Computed values

We ran B3LYP+SOC on ZrSnBr8 (space group P2) and found that its calculated band gap is 3.0 eV.
We ran DFT (PBEsol) on RuPt (space group P4/nmm) and found that its lowest optical phonon at the zone centre (negative if imaginary) is 94.89 cm⁻¹.
When HfZr4 (space group Immm) (+2% biaxial strain in the (010) plane) is calculated with TM, the calculated band gap is 0.0 eV.
When MgCd3SeTe3 (space group Pm) is calculated with MACE-MPA-0 (machine-learned potential), the shear modulus (Hill average) is 12.24 GPa, the Young's modulus (Hill average) is 32.86 GPa, the Poisson's ratio (Hill average) is 0.342, the longitudinal speed of sound in a polycrystal is 3.206 km/s, the transverse speed of sound in a polycrystal is 1.571 km/s and the elastic Debye temperature is 161.4 K.
We ran r2SCAN meta-GGA on BaCu2O2 (space group I4_1/amd) and found that its lattice constant a is 5.726 Å, its lattice constant c is 10.05 Å, its density is 5.971 g/cm³, its mean distance to the nearest neighbour is 1.992 Å, its shortest distance from O to its first shell of neighbours is 1.833 Å and its longest distance from O to its first shell of neighbours is 1.833 Å. As measured, BaCu2O2 (I41/amd) has a = 5.722, c = 10.064 Å (diffraction).
When Pb3Si5Ge8 (space group R3m) is calculated with r2SCAN meta-GGA, the density of states within about 0.4 eV of the Fermi level is 0.127 states/eV per atom.
We ran HSE06 hybrid DFT on LaTaPO (space group P4/nmm) and found that its calculated band gap is 0.0 eV.
When WO3 (space group P-42_1m) is calculated with r2SCAN meta-GGA, the volume is 14 Å³ per atom. Experiment gives WO3 (P21/c) a volume of 13.22 Å³/atom (diffraction).
When NaAg3ZrSe4 (space group P-43m) is calculated with DFT (PBEsol), the elastic constant C44 is 7.42 GPa and the longitudinal speed of sound in a polycrystal is 3.127 km/s.
We ran DFT (PBEsol) on AuAg2Sn (space group I-4m2) and found that its bulk modulus is 108 GPa.
When YNi2GeSb (space group I4mm) is calculated with DFT-LDA (remark: without LO-TO splitting), the highest zone-center phonon frequency is 281 cm⁻¹.
We ran r2SCAN meta-GGA on α-AgAlO2 (+2.4% biaxial strain in the (10-10) plane, other dimensions held) and found that its mean distance to the nearest neighbour is 1.984 Å, its shortest distance from Ag to its first shell of neighbours is 2.169 Å and its longest distance from Ag to its first shell of neighbours is 2.169 Å.